Task: estimate the PBEsol result for CaMg2Bi2 (No. 164) (-1.5% biaxial strain in the (0001) plane).
Answer: lowest optical phonon at the zone centre (negative if imaginary) 58.14 cm⁻¹, mean lattice thermal conductivity at 300 K 4.246 W/(m K), lattice thermal conductivity across the c axis at 300 K 4.040 W/(m K), lattice thermal conductivity along the c axis at 300 K 4.657 W/(m K) and mean lattice thermal conductivity at 300 K with a single isotope of each element 4.262 W/(m K)
When unstrained CaMg2Bi2 (P-3m1) is measured, the thermal conductivity is 2.91 W/(m K) (polycrystal, 295 K, less the electrons' part, measured total less Wiedemann-Franz electronic part).

Q: What does r²SCAN give for Zr2N (No. 58)?
A: The volume is 16.1 Å³ per atom.